Calculated properties

Crystal & Symmetry & Theory & Formation energy [eV per atom] & experimental value \\
\hline
LiYSb & P63/mmc & r2SCAN & -1.0 & - \\
Tl2Te3 & C2/c & r2SCAN & -0.2 & formation enthalpy -90.2 kJ/mol (at 298 K, by electromotive force measurements) \\